LiBi2 [Cmcm] | MACE-MPA-0 (machine-learned potential) | formation enthalpy -0.2 eV/atom
Al8Cu2IrPt [C222] | MACE-MPA-0 (machine-learned potential) (remark: without LO-TO splitting) | top zone-centre optical mode 332 1/cm
AlCu2GaSe4 [I-4], uniaxial [001] strain of -0.5% | MACE-MPA-0 (machine-learned potential) | strain energy 0.076 meV/atom | axial stress under uniaxial loading (tensile positive) -0.213 GPa
GaP [F-43m], at the lattice parameters of GaAs | RPBE+D3 | νH 0.133 | vL (polycrystal) 5.377 km/s | S-wave velocity of the polycrystalline material 3.499 km/s | ΘD (elastic) 398.1 K; vs experiment: unstrained GaP (F-43m): Poisson's ratio = 0.31 (single crystal), longitudinal speed of sound = 6.32 km/s (298 K), transverse speed of sound = 3.75 km/s; unstrained GaP (cubic, F-43m): Debye temperature = 460 K
AlBN2 [P3m1] | DFT-PBEsol | total (electronic + ionic) dielectric constant 10
Cr2Ti4O11 [C2/m] | PBE+U | net spin moment 0.4 μB/atom
Bi4GeTe7 [P-3m1], (0001) biaxial strain, ε = +3% | DFT-PBE | calculated band gap 0.3 eV; vs experiment: unstrained Bi4GeTe7 (P-3m1): band gap = 0.22 eV (0 K, intrinsic conductivity against temperature)
Co7Cu [P4/mmm] | DFT (LDA) | net spin moment 1.4 μB/atom
BiSbSeTe2, free-standing 2D crystal, under an in-plane biaxial strain of +1.5% | DFT-PBE (remark: doubtful) | CBM depth below vacuum 4.8 eV
NbWS3Te [Pm], +1% biaxial strain in the (001) plane | PBE+D3(BJ) | volume per atom 20 Å³ per atom
Ca2F6KRb [Fm-3m], uniaxial [001] strain of +1% | WC | CBM effective mass 0.53 m₀
Cd3Ga2O6 [R3m], uniaxial [11-20] strain of +3% | MACE-MPA-0 (machine-learned potential) | strain energy 1.344 meV/atom | axial stress under uniaxial loading (tensile positive) 0.950 GPa
GeSi7 [R3m] | GFN1-xTB (tight binding) | CBM effective mass 0.31 m₀
HfMgO12Sc6 [C2] | DFT-PBE | volume per atom 14 Å³ per atom
GeN2Sn [Ima2], -2.25% (001) biaxial strain, out-of-plane dimension fixed | PET-OMAD-S (machine-learned potential) | strain energy 12.28 meV/atom | average in-plane normal stress (+ tensile, − compressive) -6.665 GPa
HfGeO4 [Cmmm], +1% biaxial strain in the (001) plane | DFT-PBE | calculated band gap 1.7 eV
FInO [Fddd] | DFT-PBE | CBM effective mass 0.22 m₀
GaIn3Te4 [P3m1], (0001) biaxial strain, ε = -1% | DFT (LDA) | volume per atom 33 Å³ per atom
MgTl3 [P6_3/mmc], uniaxial [11-20] strain of +3% | DFT-r2SCAN | average DOS within approximately ±0.2 eV of the Fermi level 0.427 states/eV per atom
NaCl-type SeSr | DFT (LDA) (remark: without LO-TO splitting) | top zone-centre optical mode 144 1/cm; vs experiment: zone-centre TO phonon = 141 cm⁻¹
PbSn [P3m1] | MACE-MPA-0 (machine-learned potential) (remark: doubtful: it relaxed to a cell whose proportions differ from the given one's by over 8%) | volume per atom 34 Å³ per atom
Ge2O9RbV3 [P6_3/mmc] | PBE+U | lattice parameter along the a axis 6.005 angstrom | lattice parameter c 13.94 angstrom
hcp Ti, (0001) biaxial strain, ε = +1% | GFN1-xTB (tight binding) | strain energy 3.794 meV/atom | average in-plane normal stress (+ tensile, − compressive) 2.503 GPa
HfReS2Te2 [Imm2] | DFT-PBE | average DOS within approximately ±0.4 eV of the Fermi level 0.469 states/eV per atom